DFT results

ZrCo3B2 [P6/mmm], -1% uniaxial strain along [11-20] by r2SCAN meta-GGA (remark: without LO-TO splitting) -> maximum zone-center phonon frequency (no LO-TO splitting) 659 cm-1
A-type Y2O3 by DFT (PBE) (remark: without LO-TO splitting) -> maximum zone-center phonon frequency (no LO-TO splitting) 485 cm-1 [experimental value: Y2O3 (Ia-3): highest zone-centre phonon 592 cm⁻¹ (powder, Raman)]
Mn2CoFeB4 [Pm, No. 6] by SevenNet-l3i5 (machine-learned potential) (remark: without LO-TO splitting) -> maximum zone-center phonon frequency (no LO-TO splitting) 657 cm-1
MgBr2, 2D sheet by PW91 (remark: without LO-TO splitting) -> maximum zone-center phonon frequency (no LO-TO splitting) 325 cm-1
GaS [R-3m, No. 166], under biaxial strain of +2.4% in the (0001) plane, other dimensions fixed by PBE+D3(BJ) (remark: without LO-TO splitting) -> maximum zone-center phonon frequency (no LO-TO splitting) 351 cm-1 [experimental value: GaS (3R rhombohedral R-3m): highest zone-centre phonon 362 cm⁻¹ (film, Raman)]
L12 AuCu3 [Pm-3m] by EAM (force field) (remark: without LO-TO splitting) -> maximum zone-center phonon frequency (no LO-TO splitting) 223 cm-1
Sn3SSe2 [Immm] by DFT (PBEsol) (remark: without LO-TO splitting) -> maximum zone-center phonon frequency (no LO-TO splitting) 172 cm-1
ordered Mg0.25Hg0.25Zn0.5O [P3m1, No. 156], +6.75% [0001]/[1-100] shear strain by PET-OMAD-S (machine-learned potential) (remark: without LO-TO splitting) -> maximum zone-center phonon frequency (no LO-TO splitting) 587 cm-1